DFT results

ZnAlAsS in R3m by r²SCANh => computed direct band gap 2.368 eV
Al5P2AsSb2 in I-4m2 by HISS => computed direct band gap 1.677 eV
trigonal Sr3As2 in P-3m1, cell parameters taken from Ca3As2 by DFT-HSE06 => computed direct band gap 1.761 eV
monoclinic Al3BNP3 in Cm by DFT-PBEsol (remark: doubtful: the gap is so narrow that the bands may be crossed or inverted) => computed direct band gap 0.077 eV
orthorhombic ZnCsI3 in Cmc21, pressure: 3 GPa by revM06 => computed direct band gap 5.578 eV
triclinic PdSe2Br6 in P-1 by evGW@r²SCAN => computed direct band gap 3.042 eV
HgZn3Se4 in R3m by DFT-HSE06 => computed direct band gap 1.162 eV
rhombohedral Cd4S2SeTe in R3m, -0.75% strain applied along the [1-100] axis by DFT-HSE06 => computed direct band gap 0.738 eV
tetragonal HfSrO3 in I4/mcm, under biaxial strain of +3% in the (001) plane, other dimensions fixed by DD-RSH-CAM => computed direct band gap 6.807 eV; vs measured: HfSrO3 (Pnma): band gap 6.1 eV (film, spectroscopic ellipsometry)
rhombohedral K2FBr in R-3m by DD-RSH-CAM => computed direct band gap 7.629 eV
CuPS3 in P42/mnm, +2.4% uniaxial strain along [001] by PBEsol+U => computed direct band gap 1.531 eV; vs measured: unstrained CuPS3 (P42/mnm): band gap 2.2 eV (298 K, UV-vis diffuse reflectance)
Hg3Zn5S7Se in P3m1 by DFT-PBEsol => computed direct band gap 0.335 eV